When Ba3Zn2P4 (C2/m, #12) is calculated with PET-MAD-S 1.6 (machine-learned potential), the modulus of rigidity (Hill average) is 29.72 GPa, the modulus of elasticity (Hill average) is 74.01 GPa, the Voigt-Reuss-Hill Poisson ratio ν_VRH is 0.245, the longitudinal wave velocity of the polycrystalline aggregate is 4.286 km/s, the polycrystalline transverse sound velocity is 2.491 km/s and the Debye temperature Θ_D from the average sound velocity is 278.9 K.
When ordered Ta0.5Nb0.5PtPd4 (C2/m, #12) is calculated with HSE06, the V/N is 15.2 Å³/atom.
We ran SevenNet-l3i5 (machine-learned potential) on BaIr2Sn2 (I4/mmm, #139) and found that its C11 is 99.35 GPa, its C12 is 30.68 GPa, its C13 is 57.06 GPa, its C33 is 72.88 GPa and its C44 is -63.42 GPa.
When MgWO4 (Cmcm, #63) is calculated with r²SCAN, the calculated E_g is 5.06 eV. Measurements on MgWO4 (P2/c) find a band gap of 4.95 eV (77 K, excitation threshold of thermally stimulated luminescence).
When Hf5InN4 (Pm, #6) is calculated with r²SCAN+D3(BJ), the ΔH_f is -1.45 eV/atom.
When ordered RuGa0.5Al0.5 (P4/mmm, #123) (constrained to the Co2GaAl lattice) is calculated with r²SCAN, the mean density of states in a window of roughly ±0.2 eV centred on E_F is 0.629 states/eV per atom, the average v_F is 5.512 10⁵ m/s, the free-carrier plasma energy averaged over all directions is 8.436 eV, the intraband plasma frequency ω_p (E ∥ ab) is 8.474 eV, the Drude plasma frequency for light polarized along c is 8.359 eV and the mean ρ_0 × λ over crystal directions is 5.409 10⁻¹⁶ Ω m².
When Sc5AgS8 (F-43m) is calculated with PET-OMAD-S+D3(BJ) (machine-learned potential), the bulk modulus is 78 GPa.
We ran MACE-MPA-0 (machine-learned potential) on Ag2ZnSiS4 (Pc) (-3% uniaxial strain along [001], other dimensions held) and found that its lowest optical-branch frequency at the BZ center (negative for an imaginary mode) is 27.17 cm-1.
When NiTa2O6 (C2/m, #12) is calculated with LC-ωPBE, the highest spin moment of any atom is 1.765 μB. Experiment gives NiTa2O6 (P42/mnm) an ordered moment of 1.6 μB (for Ni, 1.5 K, neutron powder diffraction).
We ran MACE-MPA-0+D3(BJ) (machine-learned potential) on InSiTe3 (P-31m, #162) (+0.8% biaxial strain parallel to (0001)) (remark: without LO-TO splitting) and found that its highest-frequency Γ mode without LO–TO splitting is 490 cm-1.
We ran PBEsol on TiTaWAl (P4mm, #99) (remark: without LO-TO splitting) and found that its highest-frequency Γ mode without LO–TO splitting is 311 cm-1.
When Mg3CoMn6O16 (P3m1, #156) is calculated with HSE06 (remark: not the ground state), the ΔH_f is -1.94 eV/atom.
We ran BLYP on FeRhSi2 (P4/mmm, #123) (constrained to the FeCoSi2 lattice) and found that its mean density of states in a window of roughly ±0.2 eV centred on E_F is 0.518 states/eV per atom, its average v_F is 3.652 10⁵ m/s, its degree of spin polarisation around E_F is 62.72 % and its highest spin moment of any atom is 0.752 μB.
When HfPtPd2 (P4/mmm) is calculated with PBEsol, the bulk modulus is 222 GPa.
We ran LDA on NaMg2Cd2P3 (R-3m, #166) and found that its V/N is 20.9 Å³/atom.
We ran HSE06 on Ca2SiO4 (P21/m) and found that its calculated E_g is 6.01 eV.
When Ti2Mo2Ru (I4/mmm, #139) is calculated with PBEsol, the mean density of states in a window of roughly ±0.2 eV centred on E_F is 0.471 states/eV per atom, the modulus of rigidity (Hill average) is 109.2 GPa, the modulus of elasticity (Hill average) is 281.3 GPa, the C11 is 429.6 GPa, the C12 is 110.4 GPa and the C13 is 131.5 GPa.
We ran BLYP on LaIr2B2N (I4/mmm, #139) (remark: doubtful: it includes the strain energy of another functional's geometry) and found that its ΔH_f is -1.02 eV/atom.
We ran B3LYP on Li2SOH2 (Pmn21, #31) and found that its calculated direct gap E_g,dir is 4.950 eV.
When Mn2B (I4/mcm, #140) is calculated with MACE-MPA-0 (machine-learned potential) (remark: without LO-TO splitting), the highest-frequency Γ mode without LO–TO splitting is 434 cm-1.
We ran vdW-DF2 on Sn3Si6C (Imm2, #44) and found that its mean density of states in a window of roughly ±0.2 eV centred on E_F is 0.143 states/eV per atom.
When La2Zn2PSbO2 (P4mm) (+1.5% uniaxial strain along [100]) is calculated with LDA, the ΔE vs. the undeformed cell is 1.758 meV atom⁻¹ and the σ (uniaxial, tension positive) is 1.959 GPa.
When Mn3FeNi2 (P4/mmm) is calculated with MEAM (force field) (remark: doubtful: it relaxed to a cell whose proportions differ from the given one's by over 8%; without LO-TO splitting), the highest-frequency Γ mode without LO–TO splitting is 302 cm-1.
When MgCdZn3Te5 (R3m) is calculated with mBJ, the calculated E_g is 2.13 eV.